Compound; Space group; Case; Theory; Remark; Result; experiment
CuBi; Pmma; -1% biaxial strain in the (001) plane; r²SCAN+D3(BJ); -; "longest Cu bond length in the first coordination shell 3.188 Å; perpendicular strain ε_⊥ along the (001) normal 0.741 %"; -
PdZn; Pmmn; -; RPA@r²SCAN; doubtful: it includes the strain energy of another functional's geometry; ΔH_f -0.48 eV per atom; -
C14H8S2; P21/c; -; r²SCAN+D3(BJ); -; atomic volume 10.8 Å^3/atom; volume = 11.02 Å³/atom (123 K, diffraction)
VRh; P4/mmm; [100] axis strained uniaxially by +1%; LDA; -; calculated band gap E_g 0.00 eV; -
ordered VSi₀.₅Ge₀.₅; Pmmm; constrained to the Ti₂SiGe lattice; GGA-PBEsol; -; "near-Fermi-level density of states (DOS, window half-width ≈ 0.2 eV) 0.930 states/eV per atom; average band velocity magnitude at E_F 3.754 10⁵ m/s"; -
CsLi₂Cl₃; P4̄m2; -; GGA-PBEsol; without LO-TO splitting; highest-frequency Γ mode without LO–TO splitting 389 cm-1; -
C₄₆H₂₆Br₆N₈O₁₂; P1̄; under 3 GPa; SOGGA; -; calculated band gap E_g 1.18 eV; -
SrMnWO6; P312; -; SCAN+rVV10; -; ΔH_f -2.62 eV per atom; -
Co₂NiSi₂; R3m; -; r²SCAN; -; atomic volume 10.5 Å^3/atom; -
Co2FeSi; Fm-3m; -; SevenNet-l3i5 (machine-learned potential); -; atomic volume 11.1 Å^3/atom; -
VMoNi₈; P4/m; -; BLYP; doubtful: it includes the strain energy of another functional's geometry; ΔH_f -0.10 eV per atom; -
ordered Rb₀.₅K₀.₅C; Pmmn; -; HSE; -; calculated band gap E_g 4.89 eV; -